Simulation summary

| Formula | Space group | Case | Theory | Volume [Å³ per atom] | lab value |
|---|---|---|---|---|---|
| Mg4PtRh | Cmmm, #65 | - | PET-OMat-S (machine-learned potential) | 18 | - |
| dilithium disulfide | Fm-3m, #225 | - | PET-OMat-S (machine-learned potential) | 16 | - |
| tetragonal GeS2 | I-42d | - | PET-MAD-S 1.6 (machine-learned potential) | 24 | volume 22.88 Å³/atom (diffraction) |
| TiSnPtS6 | R3, #146 | - | r2SCAN+D3(BJ) | 21 | - |
| Ba4Ni | Fdd2, #43 | - | PET-OMat-S (machine-learned potential) | 51 | - |
| MgHg2Zn3Te6 | Pmm2 | at 3 GPa | HSE06 | 30 | - |
| zinc metasilicate ilmenite | - | +1.2% uniaxial strain parallel to [0001] | PBEsol | 9 | unstrained ZnSiO3 (C2/c): volume 11.05 Å³/atom (diffraction) |
| orthorhombic dibismuth triselenide | - | (001) biaxial strain, ε = -0.75% | PBEsol | 27 | unstrained Bi2Se3 (Pnma): volume 28.11 Å³/atom (diffraction) |
| PdPt2NiGe2 | P3m1, #156 | pressure: 1.5 GPa | r2SCAN | 15 | - |
| MoPt3Co2 | P-6m2 | - | r2SCAN | 14 | - |
| Ta2MoIr8Ni | P3m1, #156 | - | PBEsol | 15 | - |
| ZrTe5 | Cmcm | -0.75% uniaxial strain along [001] | rev-vdW-DF2 | 33 | - |
| Ni4VSi3 | Cmm2, #35 | - | HSE06 | 11 | - |
| Ag8Pb | I4/mmm, #139 | - | GFN1-xTB (tight binding) | 19 | - |
| WTi2Si2C5 | R3m, #160 | pressure: 10 GPa | r2SCAN | 11 | - |
| Ti6ZnGa | Pm-3 | +3% biaxial strain in the (001) plane | PET-OMat-S (machine-learned potential) | 17 | - |
| Pb2TiO4 | I4/mmm, #139 | - | PET-MAD-S 1.6 (machine-learned potential) | 14 | - |
| SrLaAgS2Se | Cmcm | - | r2SCAN | 26 | - |
| Li2ZnBr2I2 | P1, #1 | -1% uniaxial strain parallel to [010] | r2SCAN | 31 | - |
| Sc4P3Bi | Pm-3m | - | r2SCAN | 21 | - |
| Hg3Cd5S7Se | P3m1, #156 | - | r2SCAN | 26 | - |
| Cs3Rb2CuBiSb | R3m, #160 | - | HSE06 | 44 | - |
| rhombohedral elemental sulfur | R-3, #148 | (0001) biaxial strain, ε = +2.25% | LDA | 21 | unstrained S (R-3): volume 24.10 Å³/atom (diffraction) |
| Co4Pd3Cu | Immm, #71 | - | r2SCAN | 13 | - |